- CdPbSSe (R3m), at p = 4 GPa: PBEsol direction-averaged hole mass mh (harmonic mean) 0.396 mₑ
- Fe3CrCo2O8 (R-3m), biaxial ε∥ = +1.5%, (0001) plane: PBE lattice parameter a 5.937 Å, lattice constant c 14.52 Å, crystal density 5.232 g cm⁻³, mean nearest-neighbor separation 1.946 Å, minimum distance from Fe to its nearest neighbors 2.037 Å, largest Fe–ligand distance in the first coordination shell 2.062 Å
- Ti2NCl (P-6m2): PBE average volume per atom 13 A^3/atom
- Ba2CaNb3O9 (Cmmm), +1% uniaxial strain along [100]: PBEsol lattice parameter a 5.786 Å, lattice parameter b 17.03 Å, lattice constant c 4.036 Å, crystal density 6.159 g cm⁻³, mean nearest-neighbor separation 2.178 Å, minimum distance from Ba to its nearest neighbors 2.836 Å
- ZnCdMg2Te4 (Pm): LDA direction-averaged hole mass mh (harmonic mean) 0.227 mₑ
- orthorhombic germanium(II) sulfide, -2% uniaxial strain parallel to [001]: rev-vdW-DF2 average volume per atom 21 A^3/atom [lab value: unstrained GeS (Pnma): volume = 20.54 Å³/atom (diffraction)]
- V2FeC2 (Pnnm): PBE lattice parameter a 6.999 Å, lattice parameter b 8.674 Å, lattice constant c 2.952 Å
- SrAg2Si2 (I4/mmm): r2SCAN average volume per atom 20 A^3/atom [lab value: volume = 20.11 Å³/atom (diffraction)]
- In2PAs (Pmn2_1): r2SCAN lattice parameter a 4.249 Å, lattice parameter b 8.503 Å, lattice constant c 5.996 Å, crystal density 5.144 g cm⁻³, mean nearest-neighbor separation 2.578 Å
- wurtzite gallium monophosphide, +0.8% uniaxial strain parallel to [11-20]: PBEsol lattice parameter a 3.832 Å, lattice constant c 6.308 Å, crystal density 4.149 g cm⁻³, mean nearest-neighbor separation 2.351 Å, minimum distance from P to its nearest neighbors 2.351 Å, largest P–ligand distance in the first coordination shell 2.362 Å [lab value: GaP (P63mc): a = 3.842, c = 6.335 Å (nanostructure, synchrotron X-ray diffraction); unstrained GaP (F-43m): density = 4.129 g/cm³ (300 K)]
- Sr2ZrSnO6 (P4/mmm): LDA computed bandgap energy 2.2 eV
- orthorhombic indium orthovanadate: rSCAN (remark: doubtful: it includes the strain energy of another functional's geometry) enthalpy of formation -2.3 eV/atom
- Ru2PbSrO6 (I-42m), biaxial ε∥ = +0.5%, (001) plane: PBE near-Fermi-level density of states (DOS, window half-width ≈ 0.2 eV) 0.489 states/eV per atom, spin polarization near the Fermi level -34.03 %, maximum local spin moment 0.976 μB, strain energy Es 0.466 meV per atom, average in-plane normal stress (+ tensile, − compressive) 1.236 GPa
- Cd3ZnTe4 (P-43m), -3.6% uniaxial strain parallel to [110]: HSE03 computed bandgap energy 1.6 eV
- Al4P3As (P-4m2), biaxial ε∥ = +2.25%, (001) plane: GW (G0W0@PBEsol) computed lowest direct band-gap energy E_dir 1.935 eV
- Ge3S2Se (P-3m1): AM05 GH 48.69 GPa, Young's modulus E in the Hill approximation 116.8 GPa, elastic stiffness c11 129.1 GPa, elastic stiffness c12 27.18 GPa, elastic stiffness c13 41.55 GPa, elastic stiffness c33 105.3 GPa